RbMg(CO3)F (P-62m): theory against experiment

### Volume
| source | value | notes |
|---|---|---|
| r2SCAN | 13.19 Å³/atom | calculated |
| lab | 13.21 Å³/atom | 293 K, diffraction |